Computed values

Formula & Space group & System & Functional & Cell volume per atom [Å³ per atom] & experiment \\
\hline
SnSiO4 & Cmmm & - & DFT-LDA & 9.7 & - \\
NaCl-type zirconium monoarsenide & - & (001) in-plane biaxial strain of +1.5% & DFT (PBE) & 20.9 & unstrained ZrAs (P63/mmc): volume = 20.16 Å³/atom (diffraction) \\
lanthanum dititanate pyrochlore & - & +1.5% uniaxial strain parallel to [110] & DFT-LDA & 12.5 & unstrained La2Ti2O7 (P21): volume = 12.65 Å³/atom (diffraction) \\
rocksalt cesium chloride & Fm-3m, #225 & - & r2SCAN+D3(BJ) & 41.9 & volume = 43.24 Å³/atom (diffraction) \\